Computed values

| Compound | Space group | Case | experimental value | Method | Remark | Volume [Å³ per atom] |
|---|---|---|---|---|---|---|
| cesium lithium cadmium oxide (CsLiCdO2) | C2/m | - | - | r2SCAN meta-GGA | - | 17.0 |
| CsLiS | P4/nmm | - | - | AM05 | - | 26.1 |
| indium aluminum phosphide (In5Al3P8) | R3m | - | - | DFT (PBEsol) | - | 23.5 |
| Rh-Pt-Zn compound RhPt2Zn | C2/m | - | - | HSEsol | - | 13.9 |
| ZnO | R3m | +4.5% uniaxial strain along [0001] | unstrained ZnO (P63mc): volume 11.90 Å³/atom (298 K, diffraction) | Tersoff (force field) | - | 12.0 |
| WSSe | P-3m1 | ε_biax = -2.4% in the (0001) plane | - | GFN1-xTB (tight binding) | doubtful: it relaxed to a cell whose proportions differ from the given one's by over 8% | 17.2 |
| YCo2BGe | I4mm | - | - | r2SCAN meta-GGA | - | 13.5 |
| potassium barium tin iodide (K2BaSnI6) | R3 | +1.6% [11-20] uniaxial strain | - | r2SCAN meta-GGA | - | 49.3 |
| ZnWO4 | P2/c | +1% uniaxial strain along [010] | unstrained ZnWO4 (P2/c): volume 11.03 Å³/atom (diffraction) | r2SCAN meta-GGA | - | 11.0 |
| tantalum ruthenium nitride (Ta3RuN4) | P-3m1 | - | - | DFT (PBEsol) | - | 10.4 |
| MnP-type platinum monogermanide | - | ε_biax = +1.5% in the (100) plane | unstrained PtGe (Pnma): volume 16.08 Å³/atom (diffraction) | DFT (PBEsol) | - | 16.4 |
| Hf2Si (dihafnium silicide) | I4/mcm | +2% [110] uniaxial strain | - | HSE06 hybrid DFT | - | 18.9 |
| Al5P4Sb | I-4 | - | - | GFN1-xTB (tight binding) | - | 21.9 |
| W-Rh compound WRh3 | P63/mmc | - | volume 14.00 Å³/atom (diffraction) | PET-OMat-S (machine-learned potential) | - | 14.3 |
| Sr4Au6GaSi | Fmm2 | - | - | HSE06 hybrid DFT | - | 25.2 |
| SrS2 (strontium disulfide) | I4/mcm | at a pressure of 1.5 GPa | - | DFT (PBEsol) | - | 22.5 |